Computed values

| compound | symmetry | case | observed | method | remark | result |
|---|---|---|---|---|---|---|
| MgZn2O3 | #8 | - | MgZn2O3 (alloy, P63mc): band gap 3.99 eV (film, optical transmission) | HSE06@PBE | - | calculated largest eigenvalue gap in the neighborhood of the Fermi level 3.276 eV; calculated energy separation between the highest filled and lowest empty states 3.276 eV |
| HgZn2S2Se | #44 | (100)-oriented surface, 3.9 Å thick | - | PBEsol | - | mean distance to the closest neighbouring atom 2.309 Å; slab thickness d between the centres of the outermost atoms 2.628 Å; minimum atomic pair distance r_min 2.241 Å |
| CaBe2Ge2 | #129 | gallium dopant on a germanium site (4-fold site), 25% Ga doping | - | PBEsol+SOC | - | near-Fermi-level density of states (DOS, window half-width ≈ 0.4 eV) 0.174 states/eV per atom |
| orthorhombic perovskite MgGeO3 | - | (001)-oriented surface, 9.9 Å thick | - | LDA | - | surface energy per unit area 1.68 J m⁻² |
| ε-TaN | #189 | (10-10)-oriented surface, 7.4 Å thick | - | revPBE | doubtful: it includes the strain energy of another functional's geometry | surface energy per unit area 2.59 J m⁻² |
| CrTiHfN3 | #44 | neutral hafnium vacancy, periodic cell with 30 atoms | - | PBE | - | near-Fermi-level density of states (DOS, window half-width ≈ 0.4 eV) 0.284 states/eV per atom; spin polarization around the Fermi energy -11.99 %; M_tot per cell 10.53 μ_B; highest spin moment of any atom 2.172 μ_B |
| In2TeSe | #160 | two-dimensional structure, 2-layer-thick film | - | PBE+D3(BJ) | doubtful | VBM depth below vacuum 5.07 eV |
| TiTaRuCo | #99 | (110)-oriented surface, 8.6 Å thick | - | LDA | doubtful: it includes the strain energy of another functional's geometry | surface energy per unit area 2.68 J m⁻² |